In the lab, unstrained LaAlO3 (R-3c) shows a band gap of 5.6 eV (single crystal, optical measurement). With PBE0@PBE, we obtain for LaAlO3 (I4/mcm, tetragonal) (ε_biax = +1% in the (001) plane) a calculated smallest direct gap of 6.134 eV.
With r2SCAN+rVV10, we obtain for TiCoNiSi6 (P3m1, trigonal) a density of states within about 0.2 eV of the Fermi level of 0.235 states/eV per atom.
As measured, ZrO2 (phase not stated) has a band gap of 5.83 eV. Calculations on ZrO2 (Pnma, orthorhombic) with HSE06@PBE yield a calculated band gap of 6.23 eV.
Calculations on TiSi4C5 (R3m, rhombohedral) with LDA yield an elastic constant C13 of 84.63 GPa, an elastic constant C33 of 488.7 GPa, an elastic constant C44 of 34.41 GPa and a Poisson's ratio (Hill average) of 0.314.
With PBEsol, we obtain for a nanosheet of AlFeP2S6 (uniaxial Δa/a0 = -2.4%, with a the shortest lattice vector) a largest spin moment on one atom of 2.639 μB, an energy relative to the unstrained cell of 4.473 meV/atom and a uniaxial stress, positive in tension of -1.954 N/m.
With PET-OMAD-S+D3(BJ) (machine-learned potential), we obtain for YScGaN3 (P3m1, trigonal) a volume of 11.3 Å³/atom.
Calculations on BeSbSe3 (R-3) with PET-OMAD-S+D3(BJ) (machine-learned potential) yield an elastic constant C44 of 10.15 GPa and a Poisson's ratio (Hill average) of 0.325.
Calculations on YAlN2 (P3m1) with PW91 (remark: doubtful: it includes the strain energy of another functional's geometry) yield an energy of formation of -1.29 eV/atom.
Calculations on Mg10GeBi (C2, monoclinic) (4.5 GPa) with r2SCAN+D3(BJ) yield a density of states within about 0.4 eV of the Fermi level of 0.404 states/eV per atom.
With WC, we obtain for layered perovskite Na2La2Ti3O10 (2 GPa) a mean electron mass of 0.57 m_e.
Calculations on Zn2SeTe (R3m) (+3% uniaxial strain along [0001]) with Stillinger-Weber (force field) yield a volume of 26.0 Å³/atom.
Experimentally, RuAs2 (Pnnm) has a band gap of 0.69 eV (powder, temperature-dependent resistivity). Calculations on marcasite-type RuAs2 (Pnnm) with HSE06@PBE yield a calculated band gap of 0.94 eV.
In experiments on WMoS2Se2 (alloy, P63/mmc), the optical gap is 1.74 eV (nanostructure, UV-Vis absorbance). Calculations on WMoS2Se2 (P-6m2, hexagonal) (+2% [1-100] uniaxial strain, lateral dimensions fixed) with GFN1-xTB (tight binding) yield a calculated smallest direct gap of 1.280 eV.
As measured, LaLuO3 (perovskite, Pnma) has an optical gap of 5.6 eV. With HSE06, we obtain for LaLuO3 (R-3c, rhombohedral) a calculated band gap of 5.67 eV.
Experiment gives unstrained CsCl (Pm-3m) a volume of 34.84 Å³/atom (diffraction). With revPBE, we obtain for alpha-CsCl (ε_biax = +1.5% in the (001) plane) a volume of 38.7 Å³/atom.
Calculations on SnBi4Te7 (P-3m1, trigonal) (ε_biax = +2.4% in the (0001) plane) with rev-vdW-DF2 yield a volume of 35.0 Å³/atom.
Calculations on CuBiH4 (Cmmm, orthorhombic) with PBE yield a density of states within about 0.2 eV of the Fermi level of 0.191 states/eV per atom.
With LDA, we obtain for GePb2 (I-4m2) a bulk modulus of 42 GPa.
Experimentally, BiTaO4 (Pnna) has a volume of 13.72 Å³/atom (diffraction). Calculations on BiTaO4 (I41/amd) with PW91 yield a volume of 16.4 Å³/atom.
With PBEsol, we obtain for Al2TaNbS8 (C2, monoclinic) (ε_biax = +3% in the (001) plane) a lattice constant a of 7.938 Å, a lattice constant b of 10.23 Å, a lattice constant c of 7.577 Å, a density of 3.152 g/cm³, a mean distance to the nearest neighbour of 2.271 Å and a shortest distance from Nb to its first shell of neighbours of 2.280 Å.
With PBE, we obtain for a nanosheet of C (uniaxial ΔL/L0 = +1% along the in-plane direction orthogonal to a shortest lattice vector) (remark: doubtful: the k-mesh, or the interpolation on it, may be too coarse; without LO-TO splitting) a top optical phonon of 1560 cm-1.
Calculations on In2GaP2As (I-4m2, tetragonal) with r²SCAN yield a volume of 24.7 Å³/atom.
Calculations on TaMnB2 (Amm2, orthorhombic) (under biaxial strain of +1.5% in the (010) plane, other dimensions fixed) with PBEsol yield a net moment of 0.46 μB/atom.
Calculations on YGaAlN3 (P21, monoclinic) (+1.6% strain applied along the [010] axis) with PBE yield a volume of 13.2 Å³/atom.